Task: estimate the PBEsol result for tetragonal Ta3MoW4 [P4/mmm].
Answer: volume per atom 16 Å3/atom

Q: What does PET-MAD-S 1.6 (machine-learned potential) give for rhombohedral B6P [R-3m] (at a pressure of 5 GPa)?
A: The volume per atom is 8 Å3/atom.

Task: estimate the OFR2 result for orthorhombic Zr3Nb3Ir2 [Pmm2] (remark: doubtful: it includes the strain energy of another functional's geometry).
Answer: formation energy per atom -0.4 eV atom⁻¹

Q: What does PBEsol give for cubic CsTaF3 [Pm-3m]?
A: The elastic modulus C11 is 146.5 GPa, the elastic modulus C12 is 54.75 GPa and the elastic modulus C44 is -7.75 GPa.

Task: estimate the HSE06+D3 result for CaPS3 [R-3].
Answer: volume per atom 24 Å3/atom

Task: estimate the HSE06 result for InAl5Sb6 [C222].
Answer: theoretical direct band gap 1.772 eV

Task: estimate the PET-OMAD-S+D3(BJ) (machine-learned potential) result for cubic ordered BaTe0.25S0.75 [Pm-3m].
Answer: volume per atom 33 Å3/atom

Q: What does r2SCAN give for Mn8C3N [C2/m]?
A: The DOS near E_F (about ±0.4 eV) is 0.420 states/eV per atom, the spin polarization near the Fermi level is -16.56 %, the highest Γ-point phonon frequency of the simulation cell is 658.0 cm⁻¹, the largest on-site spin moment is 2.704 μ_B and the mixing enthalpy with respect to Pnnm Mn2N and Pnnm Mn2C is -8.675 meV/atom.

Task: estimate the HSE06 result for thortveitite-type Sc2Ge2O7 (biaxially strained by +0.75% in the (100) plane).
Answer: lowest q = 0 optical phonon frequency ν_opt (minus sign if imaginary) 44.58 cm⁻¹

Q: What does PBEsol give for TaNbTi [Imma]?
A: The formation energy per atom is 0.1 eV atom⁻¹.

Q: What does MS-B86bl give for rhombohedral Li2TlAsI6 [R-3]?
A: The hole conductivity effective mass (directional harmonic mean) is 0.683 m_0.

Q: What does r2SCAN give for monoclinic Sn5Te [C2/m]?
A: The formation energy per atom is 0.2 eV atom⁻¹.

Q: What does HISS+SOC give for bcc Ta (+2.4% strain applied along the [111] axis)?
A: The volume per atom is 18 Å3/atom.
In the lab, unstrained Ta (Im-3m) shows a volume of 18.01 Å³/atom (diffraction).

Task: estimate the PBEsol result for trigonal Zr4Si2CN [P-3m1] (keeping the Ti4Si2CN lattice).
Answer: lowest q = 0 optical phonon frequency ν_opt (minus sign if imaginary) 118.7 cm⁻¹

Task: estimate the HSE06 result for tetragonal BaPdSnSi2 [I4mm] (shear strain of +1.5% between the [001] and [110] directions).
Answer: lowest q = 0 optical phonon frequency ν_opt (minus sign if imaginary) 86.77 cm⁻¹

Task: estimate the HSE06 result for tetragonal ordered Mo0.375W0.625 [I-4m2].
Answer: DOS near E_F (about ±0.2 eV) 0.337 states/eV per atom